Computed values

Task: estimate the GFN1-xTB (tight binding) result for tetragonal ZrS2 (zirconium(IV) sulfide) (I41/amd).
Answer: atomic volume 24.0 Å³ per atom

Task: estimate the GGA-PBEsol result for Pt (platinum) (+0.8% biaxial strain in the (001) plane).
Answer: atomic volume 15.1 Å³ per atom
In the lab, unstrained Pt (Fm-3m) shows a volume of 15.08 Å³/atom (diffraction).

Task: estimate the SevenNet-l3i5 (machine-learned potential) result for CuPt-ordered InGaSb2 (R3m).
Answer: atomic volume 33.3 Å³ per atom

Q: What does MACE-MPA-0 (machine-learned potential) give for L12 ScGa3?
A: The atomic volume is 17.6 Å³ per atom.
In experiments on ScGa3 (Pm-3m), the volume is 17.17 Å³/atom (diffraction).

Q: What does MACE-MPA-0 (machine-learned potential) give for orthorhombic PdRuOs4 (Cmme)?
A: The atomic volume is 14.9 Å³ per atom.

Q: What does PET-OMat-S (machine-learned potential) give for tetragonal HfTiS4 (P-4m2)?
A: The atomic volume is 19.6 Å³ per atom.

Task: estimate the PET-OMat-S (machine-learned potential) result for tetragonal CoAg3Cu2 (P4mm) (at 4.5 GPa).
Answer: atomic volume 14.1 Å³ per atom

Task: estimate the GGA-PBE result for rhombohedral AlPb (R-3m).
Answer: atomic volume 25.7 Å³ per atom

Task: estimate the MACE-MPA-0 (machine-learned potential) result for orthorhombic Zr3TiSe8 (Pmm2) (remark: doubtful: it relaxed to a cell whose proportions differ from the given one's by over 8%).
Answer: atomic volume 30.8 Å³ per atom

Q: What does GGA-PBEsol give for rhombohedral FeMnSSe (R3m) (+2.4% biaxial strain in the (10-10) plane)?
A: The atomic volume is 14.7 Å³ per atom.

Task: estimate the GGA-PBE result for B2 MgAg.
Answer: atomic volume 18.8 Å³ per atom
Measurements on it find a volume of 17.64 Å³/atom (diffraction).

Q: What does PET-OMat-S (machine-learned potential) give for hexagonal TaMo2N3 (P-6m2)?
A: The atomic volume is 10.4 Å³ per atom.